Computed values

When IPW in P-6m2, No. 187 is calculated with PBE+D3(BJ), the heat of formation is 0.21 eV/atom. We ran DFT-PBEsol on CuLaS<sub>2</sub> in P2<sub>1</sub>/c, No. 14 (at 16 GPa) and found that its directionally averaged hole effective mass (harmonic mean) is 0.364 mₑ. We ran r²SCAN+D3(BJ) on Se in P3<sub>1</sub>21, No. 152 (remark: doubtful: it relaxed to a cell whose proportions differ from the given one's by over 8%) and found that its calculated smallest valence-to-conduction band gap at the same k-point is 1.291 eV. Experimentally, it has a smallest direct gap of 1.95 eV (at an unstated temperature). When Sr2PbTi3O9 in P4/mmm (-1% biaxial strain in the (001) plane) is calculated with DFT-PBE, the elastic strain energy is 2.850 meV/atom and the mean biaxial stress (tension positive) is -3.514 GPa. We ran DFT-PBE on FMg<sub>2</sub>ScSe<sub>3</sub> in P-6m2, No. 187 (-3% biaxial strain in the (0001) plane) and found that its elastic strain energy is 19.65 meV/atom and its mean biaxial stress (tension positive) is -5.821 GPa. When NbSnS2Se2 in P3m1 (-0.8% biaxial strain in the (0001) plane) is calculated with rev-vdW-DF2, the lattice parameter along the a axis is 3.569 Å, the unit cell dimension c is 12.24 Å, the calculated density is 5.332 g/cc, the average nearest-neighbor distance is 2.576 Å, the shortest S–neighbor distance in the first coordination shell is 2.510 Å and the maximum distance from S to its first-shell neighbors is 2.570 Å. We ran rev-vdW-DF2 on Hf<sub>2</sub>SSe<sub>3</sub> in P1, No. 1 (on the lattice of Pt2SSe3) and found that its average nearest-neighbor distance is 2.548 Å and its average of the 6 shortest interatomic distances from the Hf site is 2.578 Å. When C<sub>12</sub>LiZn in P6/mmm, No. 191 is calculated with DFT-PBE, the calculated density is 1.907 g/cc, the average nearest-neighbor distance is 1.700 Å and the lattice parameter along the a axis is 4.296 Å. We ran DFT-PBEsol on InAlN2 in P3m1 (-4.5% uniaxial strain along [0001], other dimensions held) and found that its lowest optical-branch frequency at the BZ center (negative for an imaginary mode) is 142.5 1/cm. When grattarolaite (Fe<sub>3</sub>O<sub>7</sub>P) is calculated with DFT-r2SCAN (remark: not the ground state; without LO-TO splitting), the highest optical phonon frequency at Γ is 1047 1/cm. When ScBN2 in R3m is calculated with PET-OMAD-S (machine-learned potential), the mean atomic volume is 9.8 Å³ per atom. When HfNbCN in P-6m2 is calculated with DFT-PBEsol, the density of states within about 0.2 eV of the Fermi energy is 0.382 states/eV per atom and the mean magnitude of the group velocity on the Fermi surface is 6.051 10⁵ m/s. When Al<sub>2</sub>CoNi in Cm, No. 8 is calculated with DFT-PBEsol, the mean atomic volume is 11.8 Å³ per atom. When Ba<sub>2</sub>O<sub>6</sub>TaTi in Fm-3m, No. 225 is calculated with DFT-PBE, the calculated band-gap energy is 0.00 eV. When Gd<sub>4</sub>PdPt<sub>15</sub> in P4/mmm, No. 123 is calculated with PBE+U, the mean atomic volume is 17.4 Å³ per atom. When AlAs<sub>2</sub>B<sub>3</sub>N<sub>2</sub> in Cm, No. 8 is calculated with DFT-PBEsol, the calculated band-gap energy is 0.00 eV. When HfMoO<sub>5</sub> in I4mm, No. 107 (on the lattice of VMoO5) is calculated with DFT-r2SCAN, the calculated band-gap energy is 1.46 eV. When Al<sub>4</sub>AsP<sub>2</sub>Sb in Cm, No. 8 is calculated with DFT-PBE, the calculated density is 3.217 g/cc, the average nearest-neighbor distance is 2.436 Å, the lattice parameter along the a axis is 13.48 Å, the lattice parameter b is 4.058 Å, the unit cell dimension c is 7.027 Å and the conventional-cell β is 100.0 degrees. When CNTaW in P-6, No. 174 is calculated with LDA (VWN), the calculated band-gap energy is 0.00 eV. When InGaP2 in P-4m2 (on the lattice of InGaAs2) is calculated with PET-MAD-S 1.6 (machine-learned potential), the lowest optical-branch frequency at the BZ center (negative for an imaginary mode) is 90.29 1/cm. We ran PBE+D3(BJ) on MoNbSSe<sub>3</sub> in P3m1, No. 156 and found that its calculated density is 6.408 g/cc, its average nearest-neighbor distance is 2.520 Å, its lattice parameter along the a axis is 3.314 Å, its unit cell dimension c is 12.47 Å and its average of the 6 shortest interatomic distances from the Nb site is 2.574 Å. When ZrSiC2 in P3m1 (-1.6% biaxial strain in the (0001) plane) is calculated with r²SCAN+D3(BJ)-ATM, the directionally averaged hole effective mass (harmonic mean) is 0.845 mₑ. When V2Se5 in Cmmm is calculated with DFT-PBE, the max. atomic spin moment m<sub>s</sub> is 0.659 μB. We ran DFT-PBEsol on pyrochlore Lu<sub>2</sub>O<sub>7</sub>Ti<sub>2</sub> and found that its lattice parameter along the a axis is 9.918 Å, its calculated density is 7.593 g/cc, its average nearest-neighbor distance is 1.999 Å, its shortest Lu–neighbor distance in the first coordination shell is 2.147 Å and its maximum distance from Lu to its first-shell neighbors is 2.402 Å. Experimentally, Lu2O7Ti2 (Fd-3m) has a = 10.019 Å (cubic pyrochlore) and a density of 7290 kg/m³.